Computed values

Task: estimate the DFT-HSE06 result for tetragonal In1 Pd8 [I4/mmm].
Answer: calculated VBM–CBM gap 0.00 eV

Task: estimate the DFT-r2SCAN result for tetragonal Ge2 Nb1 V2 [P4/mbm].
Answer: calculated VBM–CBM gap 0.00 eV

Task: estimate the DFT-HSE06 result for SrS [Pm-3m].
Answer: calculated VBM–CBM gap 2.73 eV
In the lab, SrS (Fm-3m) shows a band gap of 4.1 eV (298 K).

Q: What does HISS+SOC give for CuAuBi2Te6 [Cm] (+0.8% uniaxial strain along [001]) (remark: doubtful: the gap is so narrow that the bands may be crossed or inverted)?
A: The calculated VBM–CBM gap is 0.13 eV.

Q: What does DFT-PBEsol give for tetragonal Mg1 Mn1 S1 Te1 [P4/mmm] (remark: not the ground state)?
A: The calculated VBM–CBM gap is 0.00 eV.

Q: What does DFT-HSE06 give for cubic Co4 Sn1 U1 [F-43m] (+0.5% uniaxial strain along [111])?
A: The calculated VBM–CBM gap is 0.00 eV.

Q: What does PBEsol+SOC give for monoclinic ordered Ag2FeSnSe3.5S0.5 [Pm]?
A: The calculated VBM–CBM gap is 0.00 eV.

Task: estimate the HSE06+D3 result for monoclinic C4H8CuN2O4 [P2_1/c] (at 4 GPa).
Answer: calculated VBM–CBM gap 3.91 eV

Q: What does DFT-HSE06 give for BaZnSi [P63/mmc]?
A: The calculated VBM–CBM gap is 0.00 eV.

Q: What does DFT-HSE06 give for rhombohedral Mg1 O3 Ti1 [R-3] (R-3 order with 62% unlike pairs)?
A: The calculated VBM–CBM gap is 4.73 eV.
In the lab, Mg1 O3 Ti1 (geikielite, R-3) shows a band gap of 3.7 eV.

Task: estimate the HSE06+D3 result for rhombohedral Ba1 In2 O4 [R-3m] (on the lattice of BaBi2O4).
Answer: calculated VBM–CBM gap 2.02 eV
Experiment gives unstrained Ba1 In2 O4 (monoclinic, P21/c) a band gap of 2.8 eV (powder, diffuse reflectance).

Q: What does DFT-r2SCAN give for orthorhombic B2 Ba1 In2 O7 [Cmcm]?
A: The calculated VBM–CBM gap is 3.39 eV.